First-principles data

Q: What does r²SCAN give for Ba5(BO3)3(CN) (space group C2221, orthorhombic)?
A: The average volume per atom is 16.3 Å3/atom.

Q: What does GGA-PBEsol give for CeB2C2 (space group P4/mbm, tetragonal)?
A: The average volume per atom is 10.5 Å3/atom.
As measured, it has a volume of 11.19 Å³/atom (diffraction).

Q: What does r2SCAN+rVV10 give for VW2O8 (space group C2/m)?
A: The theoretical density is 5.86 g/cm³, the energy relative to competing phases is 127 meV atom⁻¹, the E_coh per atom is 6.35 eV atom⁻¹ and the total DOS at the Fermi energy is 0.12 per eV per atom.

Q: What does r²SCAN give for YAg16Ga7B8S32(101) (space group I-4, tetragonal)?
A: The surface energy σ is 0.33 J/m².

Task: estimate the r²SCAN result for Hf(CN2)2 (space group Pbcn, orthorhombic).
Answer: ΔE_f -0.63 eV atom⁻¹

Task: estimate the r²SCAN result for Sr2Pt2Cd (space group Immm, orthorhombic).
Answer: theoretical band-gap energy 0.00 eV

Task: estimate the r²SCAN result for Fe7Ga3 (space group R-3m, rhombohedral).
Answer: magnetic moment 1.78 μB per atom

Task: estimate the r2SCAN+rVV10 result for MnNiSi2 (space group P21, monoclinic).
Answer: magnetic moment 0.00 μB per atom